DFT results

According to GGA-PBEsol, AuAgF$_6$ (R$\bar{3}$, rhombohedral) has an isotropic shear modulus μ (Hill approximation) of 7.57 GPa, an isotropic Young's modulus in the Voigt–Reuss–Hill (VRH) scheme of 19.36 GPa, a c$_{11}$ of 23.78 GPa, a c$_{12}$ of 3.01 GPa and a c$_{13}$ of 14.61 GPa. According to GGA-PBEsol, tungsten dinitride (P$\bar{6}$m2, hexagonal) (-2.4% biaxial strain in the (10-10) plane) (remark: without LO-TO splitting) has a top zone-centre optical mode of 1209 1/cm. According to HSE, Ba2IrO4 (I4/mmm) (-0.5% uniaxial strain along [110]) has a lowest zone-centre optic mode frequency (negative when imaginary) of 93.79 1/cm. At the r²SCAN+D3(BJ)-ATM level, K$_3$CuC$_4$N$_4$ (R3c, rhombohedral) shows a formation energy of -0.37 eV/atom. According to r²SCAN, PbBeSnTe$_3$ (Imm2, orthorhombic) (remark: doubtful: it relaxed to a cell whose proportions differ from the given one's by over 8%; without LO-TO splitting) has a top zone-centre optical mode of 467 1/cm. At the r²SCAN level, MgHf$_2$Au$_3$ (P4/mmm, tetragonal) (at 5 GPa) shows a V/N of 17.9 Å³/atom. According to AM05, MgHgS2 (Pmc21) has an orientationally averaged effective hole mass (harmonic average) of 0.492 m_e. At the N12 level, CuHg$_2$GaTe$_3$S (Cm, monoclinic) (+3.6% biaxial strain in the (001) plane) shows a V/N of 29.2 Å³/atom. According to optB88-vdW, WMo$_2$ (P$\bar{1}$, triclinic) (+1.5% biaxial strain in the (010) plane) has a DOS near E$_F$ (about ±0.2 eV) of 0.609 states/eV per atom. At the r²SCAN level, NaCaSb (F-43m) shows a formation energy of -0.95 eV/atom. As measured, CuGaSe2 (I-42d) at ambient pressure has a volume of 21.76 Å³/atom (293 K, diffraction). According to PET-OMAD-S (machine-learned potential), chalcopyrite copper gallium selenide (at 1 GPa) has a V/N of 21.2 Å³/atom. According to GGA-PBEsol, K3BiSe4 (C2/m) (on the lattice of Ag3BiSe4) has a DOS near E$_F$ (about ±0.2 eV) of 0.731 states/eV per atom.